Ta2WTi (Fm-3m), on the lattice of Ta2WCu by LDA (VWN) → theoretical band gap 0.00 eV
NbSiSb (P4/nmm, #129) by DFT (r2SCAN) → lowest optical phonon at the zone centre (negative if imaginary) 109.2 cm⁻¹
Mo2STe3 (P-3m1), -2% biaxial strain in the (0001) plane by DFT (LDA) → energy relative to the unstrained cell 11.36 meV/atom, mean in-plane stress, positive in tension -4.211 GPa
TaRuN₂ (P321, #150) by DFT (r2SCAN) → volume 11.1 Å³ per atom
zircon-type LuPO4 (I41/amd), at 8 GPa by PBEsol+D3(BJ) → theoretical band gap 6.40 eV [expt.: LuPO4 (I41/amd) at ambient pressure: optical gap 8.6 eV (host exciton creation energy)]
Mo₃As (Pm-3n, #223), using the Nb₃As cell parameters by DFT (r2SCAN) → resistivity at 300 K 47.3 μΩ cm
Hf₃Zn₂In (P4/mmm, #123), +0.5% [001] uniaxial strain by hybrid DFT (HSE06) → density of states within about 0.2 eV of the Fermi level 0.622 states/eV per atom, energy relative to the unstrained cell 0.155 meV/atom, uniaxial stress, positive in tension 0.517 GPa
TaW₅ (Cmmm, #65), uniaxial [001] strain of -3.6%, laterally clamped by AM05 → density of states within about 0.2 eV of the Fermi level 0.361 states/eV per atom
AgHg₂InTe₄ (I-42m, #121) by PET-MAD-S 1.6 (machine-learned potential) → bulk modulus 40 GPa
Mg₂Sc₂Ni (I4/mmm, #139) by hybrid DFT (HSE06) → elastic constant C33 70.14 GPa, elastic constant C44 48.71 GPa, Poisson's ratio (Hill average) 0.248, longitudinal speed of sound in a polycrystal 5.809 km/s, transverse speed of sound in a polycrystal 3.364 km/s, elastic Debye temperature 408.9 K
carbon dioxide (R-3c, #167) by r2SCAN+D3(BJ) (remark: without LO-TO splitting) → top optical phonon 2409 cm⁻¹ [expt.: CO2 (alpha-CO2 (cubic), Pa-3): highest zone-centre phonon 2344 cm⁻¹ (film, 65 K, infrared transmission spectroscopy)]
La₂ZnCu₃ (Pmm2, #25) by hybrid DFT (HSE06) → density of states within about 0.2 eV of the Fermi level 0.612 states/eV per atom